ureyite (NaCrSi2O6) / LAK / bulk modulus B: 137 GPa; vs expt.: bulk modulus 127.5 GPa (single crystal, single-crystal X-ray P-V data to 9.28 GPa)
cubic Y2O3 (space group Ia-3) / vdW-DF3-opt2 / bulk modulus B: 146 GPa; vs expt.: bulk modulus 149.5 GPa (single crystal, Brillouin scattering)
FeV2O4 (space group Fd-3m) / BEEF-vdW / bulk modulus B: 174 GPa
C15 ZrFe2 / vdW-DF2 / bulk modulus B: 134 GPa; vs expt.: bulk modulus 148.2 GPa
spinel ZnGa2O4 / PET-OMAD, Reuss's bound at 300 K, on a structure that the potential relaxed and DFT didn't / bulk modulus B: 172 GPa; vs expt.: bulk modulus 233 GPa (spinel)
3R-AgGaO2 / AM05 / bulk modulus B: 152 GPa; vs expt.: bulk modulus 172 GPa (delafossite, powder, high-pressure X-ray diffraction)
rock-salt YbSe (space group Fm-3m) / B3LYP / bulk modulus B: 46 GPa; vs expt.: bulk modulus 61 GPa (powder, high-pressure X-ray diffraction)
BeTe (space group F-43m) / vdW-DF3-opt2 / bulk modulus B: 59 GPa; vs expt.: bulk modulus 66.8 GPa
scheelite-type HfGeO4 / PET-MAD, Reuss's bound at 300 K, on a structure that the potential relaxed and DFT didn't / bulk modulus B: 226 GPa; vs expt.: bulk modulus 242 GPa
Ca(OH)2 (space group P-3m1) / PBE0 / bulk modulus B: 29 GPa; vs expt.: bulk modulus 31.6 GPa (single crystal, Brillouin scattering)
skutterudite CoAs3 / AM05 / bulk modulus B: 129 GPa; vs expt.: bulk modulus 101 GPa (skutterudite)
inverse spinel NiFe2O4 (space group Imma) / BEEF-vdW / bulk modulus B: 165 GPa; vs expt.: NiFe2O4 (spinel, Fd-3m): bulk modulus 182.3 GPa
alpha-Zr / PET-OMAD, Reuss's bound at 300 K, on a structure that the potential relaxed and DFT didn't / bulk modulus B: 86 GPa; vs expt.: bulk modulus 89 GPa
wolframite-type MgWO4 (space group P2/c) / PBEsol, under hydrostatic pressure / bulk modulus B: 142 GPa; vs expt.: bulk modulus 160 GPa (wolframite, powder, high-pressure x-ray diffraction)
AlB2-type TaB2 / vdW-DF2 / bulk modulus B: 271 GPa; vs expt.: bulk modulus 336.3 GPa (AlB2-type hexagonal, powder, equation of state from high-pressure X-ray diffraction)
PbBi2S4 (space group Pnma) / revPBE, Reuss's bound, as under hydrostatic pressure (remark: it relaxed far from the starting structure) / bulk modulus B: 19 GPa; vs expt.: bulk modulus 51 GPa (galenobismutite, single crystal, third-order Birch-Murnaghan fit to 20.9 GPa, X-ray diffraction under pressure)